DFT results

SOGGA11 predicts that PtLi$_8$ in I4/mmm has a formation energy per atom of -0.28 eV per atom. SevenNet-0 (machine-learned potential) gives AgAuGeO$_2$ in C2/c (remark: doubtful: it relaxed to a cell whose proportions differ from the given one's by over 8%) a lowest Γ-point phonon frequency excluding acoustic modes (imaginary reported as negative) of -26.40 cm-1. r2SCAN gives Ta5Al3 in I4/mcm (remark: doubtful: the average over energy may be far from the value at the Fermi level itself, and can even change the other way) an electronic DOS in a window of about ±0.4 eV centered on the Fermi energy of 0.615 states/eV per atom. r2SCAN predicts that In4AlP4Sb in R3m has an atomic volume of 26.3 Å3/atom. r2SCAN gives Mn$_3$Ge in Pm-3m (FM configuration) an electronic DOS in a window of about ±0.2 eV centered on the Fermi energy of 0.626 states/eV per atom, an average Fermi velocity of 2.639 10⁵ m/s, a spin polarization P close to the Fermi level of -41.74 % and a maximum atom-resolved spin moment of 3.104 μB. Measurements on Mn3Ge (P63/mmc) find an ordered moment of 2.5 μB (for Mn, roughly, at 100 K, by neutron diffraction, on a powder). mBEEF predicts that NiCN2 in P63/mmc (remark: not the ground state; doubtful) has an electronic DOS in a window of about ±0.2 eV centered on the Fermi energy of 0.363 states/eV per atom. r2SCAN gives BaGe$_4$O$_9$ in P321 (ε$_{biax}$ = -1.6% in the (11-20) plane) a (11-20) out-of-plane strain of 1.487 %. PBEsol predicts that BaCd$_2$P$_2$ in P-3m1 (ε$_{biax}$ = +1.5% in the (11-20) plane) has a lowest Γ-point phonon frequency excluding acoustic modes (imaginary reported as negative) of 65.01 cm-1. rVV10 predicts that Ag$_2$S$_3$ in R-3m has an atomic volume of 18.8 Å3/atom. SevenNet-0 (machine-learned potential) gives Lu$_2$RhCuGe$_4$ in Amm2 a lowest Γ-point phonon frequency excluding acoustic modes (imaginary reported as negative) of -55.92 cm-1. HSE06+D3 predicts that C$_{10}$H$_4$F$_2$O$_2$S in Pnma (at 3 gigapascals) has a calculated smallest direct gap of 4.482 eV and a harmonic mean of the directional hole effective masses of 4.337 m_e. PET-OMAD-S (machine-learned potential) gives Sc$_3$BiSe$_2$ in Immm a formation energy per atom of -1.35 eV per atom.